DFT results

[revPBE+D3(BJ)] hcp Li (P63/mmc): N(E) within ~0.2 eV of E_F = 0.463 states/eV per atom, average Fermi velocity = 7.646 10⁵ m/s, direction-averaged ω_p = 6.853 eV, ħω_p,ab = 6.861 eV, Drude ħω_p (c-axis component) = 6.837 eV, direction-averaged ρλ = 8.764 10⁻¹⁶ Ω m² [expt.: Li (Im-3m): plasma energy = 6.4 eV (Drude fit to optical data), plasma energy = 6.4 eV (by fitting optical data)]
[PBEsol] MoSi2-type Ti2Pd (I4/mmm): N(E) within ~0.2 eV of E_F = 0.620 states/eV per atom, average Fermi velocity = 4.230 10⁵ m/s, direction-averaged ω_p = 4.522 eV, ħω_p,ab = 4.756 eV, Drude ħω_p (c-axis component) = 4.013 eV, direction-averaged ρλ = 11.18 10⁻¹⁶ Ω m²
[PBEsol] B2 AlRh (#221): N(E) within ~0.2 eV of E_F = 0.266 states/eV per atom, average Fermi velocity = 5.740 10⁵ m/s, direction-averaged ω_p = 4.935 eV, direction-averaged ρλ = 16.90 10⁻¹⁶ Ω m²
[PBE] hexagonal N2TaV (#187): N(E) within ~0.2 eV of E_F = 0.088 states/eV per atom
[optB88-vdW] Li2PtAl (F-43m): N(E) within ~0.2 eV of E_F = 0.342 states/eV per atom, average Fermi velocity = 8.624 10⁵ m/s
[r²SCAN] hexagonal CuPSr (#194): N(E) within ~0.2 eV of E_F = 0.067 states/eV per atom
[r²SCAN] tetragonal Si4VW (#123): N(E) within ~0.2 eV of E_F = 0.288 states/eV per atom, G_H = 183.3 GPa, E_Hill = 425.7 GPa, c11 = 353.2 GPa, c12 = 148.0 GPa, c13 = 95.02 GPa
[PW91] AlB2-type B2Y, ε_[11-20] = +2%, uniaxial: N(E) within ~0.2 eV of E_F = 0.316 states/eV per atom, average Fermi velocity = 6.021 10⁵ m/s